First-principles data

Measurements on undoped AgAlO2 (R-3m) find an optical gap of 3.6 eV (powder, diffuse reflectance).
Task: estimate the DFT-HSE06 result for Pt substituting for Ag in delafossite AgAlO2 (R-3m) (1 in 7).
Answer: calculated largest energy gap near the Fermi level 1.873 eV and calculated gap between the highest occupied and lowest unoccupied levels 0.000 eV

Q: What does DFT (LDA) give for Mg at the Al position (Mg(Al)) in AlGa2N2As (Imm2, orthorhombic) (substitution level 1/5)?
A: The mean density of states in a window of roughly ±0.4 eV centred on EF is 0.114 states/eV per atom.

Task: estimate the vdW-DF2 result for Ta at the Mo position (Ta(Mo)) in Mo2ZrO8 (C2/m, monoclinic) (substitution level 1/8) (remark: doubtful: it includes the strain energy of another functional's geometry).
Answer: energy of substitution -1.13 eV

Q: What does optB88-vdW give for a (1 0 0) slab of NbZr2 (P4/nmm, tetragonal) (8.3 Å thick film)?
A: The work function Φ is 3.52 eV.

Q: What does r2SCAN-L give for neutral He in an interstitial position (He(i)) in CaK3HP2O8 (C2/m, monoclinic) (30-atom supercell, elemental reference states) (remark: doubtful: it includes the strain energy of another functional's geometry)?
A: The E_f is 0.32 eV.

Q: What does DFT (LDA) give for Pt2Ni5Al7 (P2/m) (remark: doubtful: it includes the strain energy of another functional's geometry)?
A: The formation energy is -0.76 eV per atom.

Q: What does DFT-PBEsol give for a neutral Al vacancy defect (Vac(Al)) in Al2Fe3Si (P63/mmc, hexagonal) (36-site supercell)?
A: The mean density of states in a window of roughly ±0.4 eV centred on EF is 0.710 states/eV per atom, the spin polarisation in the vicinity of the Fermi level is -28.13 %, the total spin magnetic moment of the cell is 26.32 μ_B and the max. atomic spin moment ms is 1.586 μ_B.

As measured, Cu2GeS3 (Cc) has a formation enthalpy of -213.7 kJ/mol (298 K, EMF with Cu4RbCl3I2 solid electrolyte).
Q: What does SevenNet-0 (machine-learned potential) give for Cu2GeS3 (Cmc21, orthorhombic)?
A: The formation energy is -0.33 eV per atom.